crystal  symmetry  theory  volume [A^3/atom]  experimental value
Ta₂Ru  I4/mmm, no. 139  DFT (r2SCAN)  16.5  -
TlTeI3  P1  r²SCAN+rVV10  41.3  -
FeIrO₄  P2/c, no. 13  r²SCAN+U  10.4  -
BiCu₃Se₄  R3m, no. 160  hybrid DFT (HSE06)  22.5  -
CN  Pnnm, no. 58  hybrid DFT (HSE06)  6.1  -
YWN2  P-1  DFT (r2SCAN)  11.8  -
Zr₁₀C₉  C2/c, no. 15  DFT (r2SCAN)  13.8  -
Zn₃MnFe₈O₁₆  P-4m2, no. 115  r²SCAN+U  10.8  -
Pb₅Se₆  C2/m, no. 12  r²SCAN+rVV10  29.3  -
Na₃NdBr₆  R3, no. 146  r²SCAN+rVV10  30.9  -
SrNi₄O₈  C2/m, no. 12  r²SCAN+U  12.4  -
Sb₃Te₂S₈  C2/m, no. 12  r²SCAN+rVV10  26.5  -
Sc₆Se₅  C2/m, no. 12  DFT (r2SCAN)  21.2  -
LiZn₂InS₄  I-42m, no. 121  HSE06+D3  20.3  -
Ba₂Ni₅Si₄  C2/m, no. 12  DFT (r2SCAN)  18.2  -
CeAuAl₄Ge₂  R-3m, no. 166  DFT (r2SCAN)  20.5  -
MgAl₂Ge₂  P-3m1, no. 164  optB86b-vdW  19.8  -
LiMnVF6  P321  r²SCAN+U  11.3  volume = 11.32 Å³/atom (293 K, diffraction)
LiPtGe  Pnma, no. 62  r²SCAN+rVV10  16.0  -
UHfZr₂C₄  R3m, no. 160  DFT (r2SCAN)  13.6  -
Na₄Cu₃FeO₈  P2/m, no. 10  r²SCAN+U  10.9  -
GdCo₄B  P6/mmm, no. 191  DFT (r2SCAN)  12.4  -
Ti₂GaN  P6₃/mmc, no. 194  DFT (r2SCAN)  13.0  -
Y₅GeS₄  I4/m, no. 87  DFT (r2SCAN)  22.1  -